Simulation summary

compound; symmetry; system; theory; remark; result; measured
CaTi2O4-type Cr₂MgO₄; -; -; r2SCAN; -; local spin moment on Cr 2.34 Bohr magnetons; Cr2MgO4 (I41/amd): ordered moment 1.63 μB (for Cr, neutron powder diffraction)
Bi₄GeTe₇; P-3m1, no. 164; -; HSE06; -; calculated Eg (direct) 1.24 eV; band gap 0.21 eV (powder, temperature dependence of resistivity in the intrinsic region)
hexagonal PbPt; -; -; rev-vdW-DF2; -; formation energy -0.20 eV atom⁻¹; formation enthalpy -69.39 kJ/mol (high-temperature direct synthesis calorimetry)
Li2ZnSnSe4; Pc; on the r2SCAN structure; QSGW with the vertex; -; calculated band gap 3.30 eV; band gap 2.0 eV (powder, diffuse reflectance)
Te₃Tl₂; Cc, no. 9; r2SCAN+rVV10 optimized structure; DD-r2SCANH; -; calculated Eg (direct) 1.09 eV; Te3Tl2 (C2/c): band gap 0.7 eV (single crystal, conductivity and Hall effect)
O₁₂Rb₂Se₄Zn₃; P2₁/c, no. 14; -; LDA; -; formation energy -1.44 eV atom⁻¹; -
Sr3Cu2Sc2O5S2; I4/mmm; -; RPBE; -; cell volume per atom 16.2 Å³/atom; volume 15.42 Å³/atom (diffraction)
gamma-AlLiO₂; -; -; BEEF-vdW; -; cell volume per atom 10.8 Å³/atom; volume 10.43 Å³/atom (345 K, diffraction)
Ni₃O₆Te; R3, no. 146; -; r2SCAN+D3; -; formation energy -1.20 eV atom⁻¹; formation enthalpy -1265 kJ/mol (powder, 298 K, transpiration vapour pressure)
Mn₃S₁₂Sb₄Sm₂; C2/m, no. 12; -; PBEsol; "in its own antiferromagnetic order; 4f moments left out"; net magnetization 0.00 μB per atom; -
zinc-blende ZnSe; F-43m; -; BLYP; without LO-TO splitting; highest phonon wavenumber at q = 0 (without LO–TO splitting) 179 cm^-1; highest zone-centre phonon 207 cm⁻¹ (zincblende, Raman scattering)
anti-La2O3-type Mg₃Sb₂; -; -; PBE; -; "unit-cell edge length a 4.597 Å; lattice parameter c 7.267 Å"; a = 4.54, c = 7.23 Å (trigonal)
InTe; Fm-3m, no. 225; -; HSE06; the same as without the splitting, since it is a metal in HSE06; highest Γ-point phonon frequency including LO-TO splitting 79.3 cm^-1; -
hardystonite (Ca₂O₇Si₂Zn); -; -; PBE; of the electrons alone, at long wavelengths; "refractive index n 1.74; double refraction 0.0109"; refractive index 1.669 (hardystonite, at 589 nm, in the basal plane)
pyrochlore La2Hf2O7; Fd-3m; -; PBE; -; highest Γ-point phonon frequency including LO-TO splitting 728 cm^-1; -
Eu₃In₂P₄; Pnnm, no. 58; -; PBEsol; -; formation energy -0.91 eV atom⁻¹; -
B₈Ce₁₅N₂₅; R-3c, no. 167; -; r2SCAN+D3; -; formation energy -1.65 eV atom⁻¹; -
NaV2O4; C2/c; -; PBEsol; -; formation energy -2.32 eV atom⁻¹; -
δ-NNb; -; -; HSE06+D3; -; "G_iso 171 GPa; polycrystalline Young's modulus E 444 GPa; Poisson's ratio of a randomly oriented polycrystal 0.301; C11 862 GPa; C12 127 GPa; C13 127 GPa"; shear modulus 165 GPa (Voigt average of elastic constants measured by neutron scattering), Young's modulus 400 GPa (sound velocity), Poisson's ratio 0.26 (sound velocity), C11 608 GPa (295 K, neutron scattering), C12 134 GPa (295 K, neutron scattering)
Ag₂I₄MoO₁₄; C2/c, no. 15; -; PBE0; -; calculated band gap 4.34 eV; -
NbSe₃; P2₁/m, no. 11; -; revPBE+D3; -; cell volume per atom 20.1 Å³/atom; volume 21.24 Å³/atom (diffraction)
skutterudite EuRu₄Sb₁₂; -; -; r2SCANh; -; unit-cell edge length a 9.307 Å; a = 9.282 Å (X-ray diffraction)
orthorhombic IrV; -; -; B3LYP; -; cell volume per atom 14.1 Å³/atom; volume 13.67 Å³/atom (diffraction)
ferroelectric LiTaO3; R3c; -; r2SCAN; -; unit-cell edge length a 5.141 Å; a = 5.159, c = 13.745 Å (powder XRD)